Computed values

| Crystal | Space group | Case | Method | Remark | Highest Γ-point phonon frequency [cm-1] | experiment |
|---|---|---|---|---|---|---|
| AlB2-type niobium diboride | P6/mmm | (11-20)-plane biaxial strain: -1% | DFT-PBEsol | without LO-TO splitting | 834 | - |
| spinel dimagnesium silicate | - | (001)-plane biaxial strain: -0.8% | DFT-PBEsol | without LO-TO splitting | 820 | unstrained Mg2SiO4 (Fd-3m): highest zone-centre phonon = 834 cm⁻¹ (Raman) |
| HfTiCN | P4/mmm | - | MACE-MPA-0 (machine-learned potential) | without LO-TO splitting | 558 | - |
| lutecium | P6_3/mmc | - | DFT-r2SCAN | without LO-TO splitting | 128 | - |
| Ti2HfC3 | I4/mmm | - | PET-OMAD-S (machine-learned potential) | without LO-TO splitting | 681 | - |
| Ga3AlSb4 | R3m | - | PET-OMAD-S (machine-learned potential) | without LO-TO splitting | 317 | - |
| NaBiS2 | R-3m | - | PET-OMAD-S (machine-learned potential) | without LO-TO splitting | 257 | - |
| hexagonal close-packed magnesium metal | - | - | DFT-PBEsol | without LO-TO splitting | 255 | highest zone-centre phonon = 7.23 THz (hcp, 290 K, Γ3+ mode, from force-constant fit to measured phonon data) |
| delta′-NbN | P63/mmc | +1% biaxial strain in the (0001) plane | PET-MAD-S 1.6 (machine-learned potential) | without LO-TO splitting | 660 | - |
| Zn2CaP2 | P-3m1 | -1% [0001] uniaxial strain | DFT-PBEsol | without LO-TO splitting | 302 | - |
| chalcopyrite copper gallium disulfide | - | - | PET-OMAD-S (machine-learned potential) | without LO-TO splitting | 351 | highest zone-centre phonon = 372 cm⁻¹ (chalcopyrite, Raman spectroscopy) |
| anatase (titania) | - | at 3 GPa | PET-OMAD-S (machine-learned potential) | without LO-TO splitting | 624 | TiO2 (anatase, I41/amd) at ambient pressure: highest zone-centre phonon = 639 cm⁻¹ (powder, Raman) |